Crystal	Space group	System	experiment	Method	Theoretical band-gap energy [eV]
BeCdSSe	P3m1	(11-20) surface, 5.7 Å film	-	mTASK	3.55
Al₃AsInPSb₂	No. 38	-	-	HSE06	1.01
TiFeSi	Pnma	(010) surface, 5.8 Å film	-	vdW-DF3-opt2	0.00
Ru₃V	No. 194	-	-	LDA	0.00
CrNi₂ (001) surface	No. 139	16.0 Å film	-	HSE06	0.00
LaYCu2Si2	P-3m1	(11-20) surface, 6.2 Å film	-	HSE12s+SOC	0.00
BaOSZn (100) surface	No. 29	12.5 Å film	bulk BaOSZn (Cmcm): band gap = 3.9 eV (powder, diffuse reflectance)	HSE06	3.15
CdS	No. 136	-	CdS (wurtzite, P63mc): band gap = 2.53 eV (300 K)	N12-SX	2.36